## BaTiO3 in R-3
r²SCAN results
V/N: 14 Å^3/atom
expt.: BaTiO3 (R3m): volume 12.83 Å³/atom (diffraction)

## ordered Cs0.5K0.5H in R3m
HSE06 results
elastic stiffness constant C13: 3.53 GPa
elastic stiffness constant C33: 30.91 GPa
elastic stiffness constant C44: 6.01 GPa
VRH Poisson's ratio: 0.234
isotropic aggregate V_P: 2.855 km/s
polycrystalline transverse sound velocity: 1.683 km/s